Simulation summary

Ni$_2$F$_5$ (C2/c) was studied in r2SCAN+U, where its E$_f$ equals -1.98 eV/atom.

NiCo$_2$O$_2$(BO$_3$) (P2/m) was studied in r2SCAN, where its E$_f$ equals -1.61 eV/atom.

Within r2SCAN+rVV10, LaCrS$_3$ (Pnma) is found to have an E$_f$ of -1.83 eV/atom.

Within HSE06, LaCoO$_3$ (Pm) is found to have an E$_f$ of -2.33 eV/atom. Experiment gives LaCoO3 (R-3c) a formation enthalpy of -1232 kJ/mol (powder, 298.15 K, acid solution calorimetry).

rhombohedral Pb$_2$ScNbO$_6$ (R3m) was studied in r2SCAN+rVV10, where its E$_f$ equals -2.58 eV/atom.

CsZnCl$_3$ (Pnma) was studied in r2SCAN+rVV10, where its E$_f$ equals -1.87 eV/atom.

NiTc$_2$O$_8$ (C2/c) was studied in r2SCAN, where its E$_f$ equals -1.44 eV/atom.

Within r2SCAN, Fe4CoNi2Ir (P4/mmm) is found to have an E$_f$ of -0.09 eV/atom.

Within r2SCAN+U, K$_2$WTcO$_6$ (Fm$\bar{3}$m) is found to have an E$_f$ of -2.14 eV/atom.

Si$_3$(NH$_3$)H$_3$NBr$_6$ (Cm) was studied in r2SCAN+D4, where its E$_f$ equals -0.61 eV/atom.

Within r2SCAN+U, Cs3NiCl5 (Cmcm) is found to have an E$_f$ of -1.83 eV/atom.

PdIF (Pca21) was studied in rev-vdW-DF2, where its E$_f$ equals -0.71 eV/atom.

Within r2SCAN+U, Li3UO4 (I4/mmm) is found to have an E$_f$ of -2.82 eV/atom.

IrCuH$_8$ (I$\bar{4}$) was studied in r2SCAN+D4, where its E$_f$ equals 0.07 eV/atom.

SbO$_2$F (Pnma) was studied in r2SCAN+rVV10, where its E$_f$ equals -1.76 eV/atom.

Ti$_2$OsIrCu (I4mm) was studied in PBE, where its E$_f$ equals -0.54 eV/atom.

BaLa$_2$O$_4$ (R$\bar{3}$m) was studied in r2SCAN+rVV10, where its E$_f$ equals -3.48 eV/atom.

Within r2SCAN+U, CdFeF$_4$ (I4$_1$/amd) is found to have an E$_f$ of -2.39 eV/atom.

NaCa$_3$TiO$_5$ (C2/m) was studied in r2SCAN, where its E$_f$ equals -2.97 eV/atom.

Within PBE, FePdCu (Imm2) is found to have an E$_f$ of -0.03 eV/atom.

Within PBE+U, MnSnF$_4$ (I4$_1$md) is found to have an E$_f$ of -2.74 eV/atom.

Within r2SCAN, orthorhombic K2AuAlAs2 (Ibam) is found to have an E$_f$ of -0.62 eV/atom.

Within r2SCAN, LiBaNbO$_4$ (I$\bar{4}$) is found to have an E$_f$ of -2.92 eV/atom.

Within PBE, KCu$_4$AsS$_4$ (P2$_1$) is found to have an E$_f$ of -0.38 eV/atom.

InPBr (P$\bar{3}$m1) was studied in r2SCAN+rVV10, where its E$_f$ equals -0.50 eV/atom.

Within r2SCANh, Ra$_2$AcNbO$_6$ (I4/m) is found to have an E$_f$ of -3.20 eV/atom.

Within r2SCAN, BaSc$_2$OF$_6$ (Cmmm) is found to have an E$_f$ of -4.17 eV/atom.

Sr$_2$IrVO$_6$ (Fm$\bar{3}$m) was studied in r2SCAN, where its E$_f$ equals -2.45 eV/atom.

Within PBE, Hf$_4$Os$_3$Ir$_2$Sb$_4$ (P$\bar{4}$2m) (treated as non-magnetic) is found to have an E$_f$ of -0.47 eV/atom.

YGe$_2$ (P6/mmm) was studied in r2SCAN, where its E$_f$ equals -0.52 eV/atom.

KPt$_6$TlB$_2$ (P6/mmm) was studied in r2SCAN, where its E$_f$ equals -0.32 eV/atom.

monoclinic RbPdAuCl4 (P2/c) was studied in r2SCAN, where its E$_f$ equals -1.00 eV/atom.